Simulation summary

YMn₂AsF₄ in Pmm2, no. 25 by r2SCAN+U -> net spin moment 0.00 μ_B/atom
GdB₂C in Cmmm, no. 65 by r2SCAN -> formation energy per atom -0.51 eV/atom
Li₃YMo₂O₆ in C2/m, no. 12 by r2SCAN+U -> D_calc 5.04 g/cm^3, formation energy ΔE_cp relative to the most competing phases 39 meV per atom
RbPt₂In₂ in I4/mmm, no. 139, spin polarisation off by r2SCAN -> formation energy per atom -0.41 eV/atom
monoclinic gallium(III) selenide by r2SCAN+D3 -> formation energy per atom -0.70 eV/atom [experimental value: Ga2Se3 (cubic, F-43m): formation enthalpy -408.8 kJ/mol, or -0.8474 eV/atom (298 K)]
Cs₂CuMnBr₆ in Cmc2₁, no. 36 by r2SCAN+U+rVV10 -> largest local moment 4.41 μ_B, magnetization 0.15 T, lowest energy among non-FM spin configurations, referenced to FM 3 meV per magnetic atom
LuZr2O5F in P3m1 by r2SCANh -> volume per atom 11.3 Å³/atom
ZnSnSb2 in I-42d by r2SCAN+rVV10 -> incompressibility 50 GPa [experimental value: bulk modulus 52.6 GPa (polycrystal, from pulse-echo speeds of sound extrapolated to zero porosity)]
manganese disulfide in P-4m2, no. 115 by PBE -> formation energy per atom -0.26 eV/atom [experimental value: MnS2 (Pa-3): formation enthalpy -224 kJ/mol (298 K)]
Cs₂InSbCl₆ in R-3, no. 148 by HSE06 -> calculated band gap 1.39 eV
RbTlSn₂Se₆ in P1, no. 1 by r2SCAN+rVV10 -> formation energy per atom -0.58 eV/atom
WBe₂C₂ in P6₃/mmc, no. 194 by r2SCAN -> net spin moment 0.00 μ_B/atom
Ni₂FeCl₆ in P-31m, no. 162 by PBE -> largest local moment 3.51 μ_B, magnetization 0.00 T, lowest energy among non-FM spin configurations, referenced to FM -15 meV per magnetic atom
La3Au3Sb4 in I-43d by PBEsol -> net spin moment 0.00 μ_B/atom
LiLuSi₂N₄ in I-4, no. 82 by HSE06 -> calculated smallest direct gap 5.72 eV
TbMn₆GaGe₅ in P-6m2, no. 187 by r2SCAN -> volume per atom 15.3 Å³/atom
Ni7O8 in C2/m by PBE+U -> formation energy per atom -1.04 eV/atom
La₂SnO₂S₃ in C2/m, no. 12 by PBE -> formation energy per atom -2.07 eV/atom
Li2BaPb3 in P6/mmm by r2SCAN -> volume per atom 28.5 Å³/atom
LiPtH₃ in Pm-3m, no. 221 by PBEsol -> net spin moment 0.00 μ_B/atom
K2Ti2O3S2 in C2/m by r2SCAN+rVV10 -> D_calc 2.79 g/cm^3, formation energy ΔE_cp relative to the most competing phases 37 meV per atom, cohesive energy 5.38 eV/atom
C₈H₆O₄S₂ in P-1, no. 2 by r2SCAN+D4 -> formation energy per atom -0.40 eV/atom
Ra₂FeRuO₆ in R-3m, no. 166 by r2SCAN+U -> formation energy per atom -2.17 eV/atom
CsRb2YBr6 in C2/c by r2SCAN+rVV10 -> D_calc 3.66 g/cm^3, formation energy ΔE_cp relative to the most competing phases 21 meV per atom, cohesive energy 3.67 eV/atom